[PET-OMAD-S+D3(BJ) (machine-learned potential)] ZrSSe (space group No. 156), uniaxial strain ε = +2.4% along [112̄0] (remark: without LO-TO splitting): highest Γ-point phonon frequency = 317 cm⁻¹
[optB88-vdW] magnesite (MgCO₃), biaxially strained by +1% in the (0001) plane (remark: without LO-TO splitting): highest Γ-point phonon frequency = 1399 cm⁻¹ [measured: unstrained MgCO3 (R-3c): highest zone-centre phonon = 1446 cm⁻¹ (single crystal, Raman)]